## inverse spinel CoGa2O4 [Imma, no. 74], r2SCAN-D4 optimized structure
HSE results
remark: on the structure from r²SCAN+D4
optical dielectric constant: 3.89

## BiSbTeSe2 [R3m, no. 160]
GGA-PBE results
optical dielectric constant: 19.7
expt.: BiSbTeSe2 (alloy, R-3m): electronic permittivity = 35 (in the basal plane, infrared reflectance and interference fringes)